## Mn2BiSb3O8 in Ama2, No. 40
PBE+U results
highest spin moment of any atom: 4.600 μB

## K2MnPI in Ima2, No. 46, (100) plane strained biaxially by +2%
DFT (PBE) results
remark: not the ground state
highest spin moment of any atom: 3.971 μB
strain energy: 2.705 meV/atom
⟨σ∥⟩ (tension positive): 0.602 GPa

## sarcopside-type Ni3P2O8 in P21/c, at 3 GPa
DFT (PBEsol) results
highest spin moment of any atom: 1.608 μB

## Cu2FeGeSe4 in I-42m
r2SCAN meta-GGA results
highest spin moment of any atom: 3.278 μB

## RbCo9Au5 in P63/mmc, No. 194
DFT (PBE) results
highest spin moment of any atom: 1.940 μB

## Ca3Cr2O6 in I4/mmm, No. 139
r2SCAN meta-GGA results
highest spin moment of any atom: 2.790 μB

## manganese aluminum in Pm-3m, No. 221
r2SCAN+rVV10 results
highest spin moment of any atom: 3.254 μB
observed: MnAl (τ, P4/mmm): ordered moment 1.94 μB (for Mn)

## Ca2TiMnO6 in P4/mmm, No. 123, lattice fixed to that of Sr2TiMnO6
DFT (PBE) results
highest spin moment of any atom: 2.677 μB

## EuAgSi2 in I41/amd, No. 141
PBE+U results
highest spin moment of any atom: 6.700 μB

## Cu2NiI6O18 in P-1, No. 2
r2SCAN meta-GGA results
highest spin moment of any atom: 1.660 μB

## LiReSbBi in I4/mmm, No. 139
DFT (PBE) results
remark: doubtful
highest spin moment of any atom: 0.215 μB

## lead nickel tungstate in Fm-3m, No. 225, +1% uniaxial deformation along [001]
DFT (PBEsol) results
highest spin moment of any atom: 1.587 μB
strain energy: 0.520 meV/atom
axial stress under uniaxial loading (tensile positive): 1.500 GPa

## Pb3MnV2O9 in Cmcm, No. 63
r2SCAN meta-GGA results
highest spin moment of any atom: 4.440 μB

## Mn2AsBr in P3m1, No. 156
HSE06 hybrid DFT results
highest spin moment of any atom: 4.154 μB

## MnSnCl6 in R3, No. 146, (0001) plane strained biaxially by +1%
rev-vdW-DF2 results
highest spin moment of any atom: 4.400 μB
strain energy: 0.540 meV/atom
⟨σ∥⟩ (tension positive): 0.548 GPa

## RbNi2F6 in C2/c, No. 15
PBE+U results
highest spin moment of any atom: 2.310 μB

## α-chromia
RPBE results
highest spin moment of any atom: 2.458 μB
observed: ordered moment 2.76 μB (for Cr, extrapolated to 0 K)

## In2V2O3S3 in C2, No. 5, ferromagnetic order
HSE06 hybrid DFT results
highest spin moment of any atom: 1.463 μB

## Li3VP2O8 in C2/m, No. 12
PBE+U results
highest spin moment of any atom: 1.910 μB

## MnBi2Se4 in C2/m, No. 12, (001) plane strained biaxially by -1%
DFT (PBE) results
highest spin moment of any atom: 4.673 μB
observed: unstrained MnBi2Se4 (C2/m): ordered moment 3.45 μB (single crystal, for Mn, 4.2 K, single-crystal neutron diffraction)

## Gd2SCl4 in C2/c
PBE+U results
highest spin moment of any atom: 6.860 μB

## CsVMo2O8 in P-3m1, No. 164, under an applied pressure of 8 GPa
DFT-LDA results
highest spin moment of any atom: 1.195 μB

## MnP-type iron monophosphide
r2SCAN meta-GGA results
highest spin moment of any atom: 1.174 μB
observed: ordered moment 0.41 μB (MnP type, for Fe, double-helix order)

## NaTi2Mn6O13 in R-3, No. 148
PBE+U results
highest spin moment of any atom: 4.080 μB

## MgCrPBr in Pmm2, No. 25, shear strain of +4.5% between the [010] and [001] directions
HSE06 hybrid DFT results
highest spin moment of any atom: 3.850 μB

## cubic VFeSb, lattice fixed to that of NbFeSb
LDA (VWN) results
highest spin moment of any atom: 0.000 μB

## Eu6Zn15Al8Si in Fm-3m, No. 225
PBE+U results
highest spin moment of any atom: 6.710 μB

## O3-potassium chromium disulfide, ferromagnetic (0001) sheets with alternating magnetization
DFT (PBE) results
highest spin moment of any atom: 2.952 μB
energy referenced to the state obtained from a ferromagnetic (FM) initial guess: 0.01 meV per Cr atom
observed: KCrS2 (R-3m): ordered moment 3.04 μB (for Cr, by neutron scattering)

## CdMnTe2 in Cm, No. 8, under biaxial strain of +1.5% in the (001) plane, other dimensions fixed
DFT (PBEsol) results
highest spin moment of any atom: 4.156 μB
⟨σ∥⟩ (tension positive): 1.336 GPa

## Cu2NiCrF7 in Imma, No. 74
PBE+U results
highest spin moment of any atom: 2.970 μB

## Gd3Co6Al2 in Im-3m, No. 229
PBE+U results
highest spin moment of any atom: 7.040 μB

## Li6MnB4O10 in P-1, No. 2
r2SCAN meta-GGA results
highest spin moment of any atom: 4.560 μB